compound	symmetry	lab value	method	remark	result
Heusler Co2FeGa	-	a = 5.737 Å	B3LYP	-	lattice constant a 5.757 Å
C15 ZrFe2	Fd-3m	-	PBE+D3	-	elastic constant C33 243 GPa; elastic constant C44 88.2 GPa; elastic constant C66 88.2 GPa
HgIn2Te4	I-42m	-	AM05	-	formation energy -0.28 eV per atom
monoclinic InSb2Se4Br	C2/m	band gap = 1.35 eV (UV-vis diffuse reflectance)	r2SCAN	-	computed least direct gap 1.40 eV
Ruddlesden-Popper Ba3Zr2S7	P42/mnm	volume = 26.32 Å³/atom (153 K, diffraction)	PBE	-	volume 27.1 Å³ per atom
corundum-type Ti2O3	-	bulk modulus = 207.6 GPa (adiabatic)	rev-vdW-DF2	-	bulk modulus 224 GPa
spinel Ni3S4	-	formation enthalpy = -301.2 kJ/mol (298 K)	BEEF-vdW	-	formation energy -0.33 eV per atom
Bi4O3(BO3)2	P21/c	volume = 13.55 Å³/atom (diffraction)	r2SCAN	-	volume 13.7 Å³ per atom
B2 CsCl	-	CsCl (Pm-3m): highest zone-centre phonon = 101 cm⁻¹ (film, far-infrared transmission)	B3LYP	without LO-TO splitting	highest zone-center phonon frequency 70 cm⁻¹
tetragonal RbH2PO4	-	C33 = 50 GPa (single crystal), C44 = 10.6 GPa (single crystal), C66 = 3.56 GPa (single crystal)	LDA	-	elastic constant C33 70.5 GPa; elastic constant C44 11.9 GPa; elastic constant C66 6.1 GPa
orthorhombic NaGe3P3	Pmc21	band gap = 2.06 eV (powder, diffuse reflectance)	r2SCANh	-	computed band gap 1.89 eV
tetragonal TbB4	P4/mbm	bulk modulus = 176.1 GPa (powder, 295 K, diamond-cell XRD to 10 GPa)	vdW-DF2	-	bulk modulus 170 GPa